DFT results

compound; symmetry; case; theory; cell volume per atom [Å^3/atom]; expt.
BaGaAs; P3m1; -; r²SCAN; 28.6; -
Ba₄SiGeO₈; Pmn2₁, no. 31; at 16 GPa; HSE; 14.1; -
PbCu2O3; Cmmm; -; HSE12; 13.7; -
TaMo₆; R3̄m, no. 166; -2% biaxial strain in the (0001) plane; MACE-MPA-0 (machine-learned potential); 15.7; -
BaAu2O2; I41/amd; -; GGA-PBEsol; 18.5; -
BaAg₂P₄; Fddd, no. 70; -; GGA-PBEsol; 21.7; -
La₂AlSi₂; Immm, no. 71; -; r2SCAN+SOC; 23.6; -
CaAl₂Te₄; I422, no. 97; -; rev-vdW-DF2; 31.8; -
Cs₃Ga₃Sb₂AsH₃; R3, no. 146; -; PBE0-1/3; 26.9; -
B₃P₂Sb; Imm2, no. 44; at 2 GPa; MS-B86bl; 13.4; -
Ti₂Pt₂NiCuAl₂; P4̄m2, no. 115; -; MACE-MPA-0 (machine-learned potential); 14.3; -
SbBPAs; Pmm2, no. 25; -; MS-PBEl; 22.4; -
W₂IrNi; Pmm2, no. 25; -; GGA-PBEsol; 13.9; -
Li₄SrSb₂; R3̄m, no. 166; -; r2SCAN+rVV10; 23.0; -
NaIr3B; P6/mmm; -; HSE; 14.0; -
scandium disilicide; Cmcm, no. 63; -; HSEsol; 16.2; ScSi2 (P6/mmm): volume 15.02 Å³/atom (diffraction)
Cd4BeS5; I-4m2; -; GGA-PBEsol; 22.3; -
V₂Co; Fmmm, no. 69; -; GGA-PBEsol; 11.8; -
FeCoAl₂; Fm3̄m, no. 225; -; MS2; 11.4; -
InGa₄P₂As₃; R3m, no. 160; at 3 GPa; PET-OMAD-S (machine-learned potential); 21.8; -
Ti₃TaNb₂W₃Al₃; Imm2, no. 44; -1% biaxial strain in the (001) plane; HISS+SOC; 16.1; -
Pb₂CdI₆; P3̄1m, no. 162; -; rVV10; 41.0; -
cesium hexafluoroosmate(V); R3̄m, no. 166; -; r2SCAN+D3(BJ); 18.2; -
A15 V₃Ni; -; -; LDA; 11.9; -
PtNiCu₂; Pmm2, no. 25; -; HSE; 12.9; -
LaLuS₂; P4/mmm, no. 123; -; MACE-MPA-0 (machine-learned potential); 22.8; -
BaCaAs2; P-6m2; -2% uniaxial strain along [1-100]; r²SCAN; 31.3; -
rock-salt CdS; Fm-3m; -0.5% biaxial strain in the (110) plane; HISS; 19.9; unstrained CdS (F-43m): volume 24.81 Å³/atom (diffraction)
Ag₂Ga₂SSe₃; C2, no. 5; -0.8% biaxial strain in the (001) plane; LDA; 22.5; -
Mo4Se5STe2; P1; -; rVV10; 22.3; -
CaHgF4; P4/mmm; -; mBEEF; 14.4; -
InGa2AlSb4; Amm2; -; GGA-PBEsol; 30.2; -